Calculated properties

Formula & Space group & System & Method & Calculated band gap [eV] & experiment \\
\hline
KAg3HfSe4 & P-43m & - & GW (G0W0@HSE06) & 2.5 & - \\
Y$_3$Sc$_2$GaN$_6$ & Cmmm & in the unit cell of Y$_3$Sc$_2$InN$_6$ & HSE06 & 1.3 & - \\
SrPt2Au3 & P6/mmm & - & HSE06 & 0.0 & - \\
TiAgAl & P6$_3$/mmc & in the unit cell of TiPdAl & HISS & 0.0 & - \\
ZnCN$_2$ (zinc carbodiimide) & R$\bar{3}$m & - & DD-PBE0 & 3.8 & ZnCN2 (I-42d): band gap 4.32 eV (indirect gap) \\
KAg$_2$PO$_3$S & Cm & in the unit cell of KNa$_2$PO$_3$S & HSE06 & 2.6 & - \\
cubic trihafnium tetranitride & I$\bar{4}$3d & -3% uniaxial strain parallel to [110] & HSE06 & 1.9 & unstrained Hf3N4 (cubic (c-Hf3N4), I-43d): band gap 1.8 eV \\
Sr$_3$InO & Pm$\bar{3}$m & (001) biaxial strain, ε = +2% & HSE03 & 0.0 & - \\
Mg4CdTe5 & R3m & - & r2SCAN+SOC & 2.0 & - \\
MgMoO$_4$ (magnesium molybdate) & Cmcm & - & r2SCAN+rVV10 & 4.3 & MgMoO4 (C2/m): optical gap 4.97 eV (the energy at which the edge's Urbach tails converge, from 100 to 500 K, by optical absorption, on a single crystal) \\
Zr$_2$As & I4/mmm & -2% uniaxial strain parallel to [001] & HSE06 & 0.0 & - \\
CaNiC$_2$ & Amm2 & - & SG4 & 0.0 & - \\
NaTlCdSe2 & C2/m & on the lattice of NaTlCdTe2 & PBEsol & 0.9 & - \\
V$_2$MoRu & P4/mmm & in the unit cell of Nb$_2$MoRu & LDA & 0.0 & - \\
CaZrF$_6$ (calcium zirconium hexafluoride) & C2/m & - & HSE06 & 9.3 & - \\
Li2CdSnS4 & I-42m & - & PBEsol+D3(BJ) & 1.9 & Li2CdSnS4 (orthorhombic, Pmn21): band gap 3.26 eV \\
zinc blende ZnS & F$\bar{4}$3m & - & TASK & 3.8 & band gap 3.8 eV (sphalerite, p-type) \\
GaAlAs2 & Pmm2 & - & DD-r2SCANH & 2.1 & - \\
InGaSbAs & Cc & - & HSE06 & 0.5 & - \\
TaGaSeCl$_4$ & C2 & -1% uniaxial strain parallel to [100] & M05-2X & 4.8 & - \\
BeZn₂SeTeS & Cm & - & PBEsol & 1.4 & - \\
Y$_2$S$_3$ (diyttrium trisulfide) & C2/m & - & M08-HX & 4.8 & Y2S3 (monoclinic, P21/m): band gap 2.58 eV \\
CsCd$_2$BO$_3$BrCl & R3 & - & HSE06 & 4.1 & - \\
Pb$_2$AlNbO$_6$ & Fm$\bar{3}$m & - & LDA (VWN) & 2.6 & - \\
Cu$_2$ZnSiS$_2$Te$_2$ & C2 & (001) biaxial strain, ε = +0.75% & r2SCAN & 1.1 & - \\
ScPdGa5 & P4/mmm & - & HSE06 & 0.0 & - \\
Ir$_2$Ni & P$\bar{3}$m1 & -1% uniaxial strain parallel to [11$\bar{2}$0] & HSE06 & 0.0 & - \\
Ru$_8$Ga & I4/mmm & in the unit cell of Cu$_8$Ga & HSE06 & 0.0 & - \\
ZrGe$_2$C$_3$ & Imm2 & - & GW (G0W0@r2SCAN) & 1.3 & - \\
LiY2AuO2Te2 & P-4m2 & - & LDA & 0.6 & - \\
corundum-type diindium trioxide & R$\bar{3}$c & (11$\bar{2}$0) biaxial strain, ε = -0.75% & DD-RSH-CAM+SOC & 3.8 & unstrained In2O3 (corundum type, R-3c): band gap 3.0 eV (approximate) \\
ZnPd$_2$Al$_4$ & Cmmm & - & HSE06 & 0.0 & - \\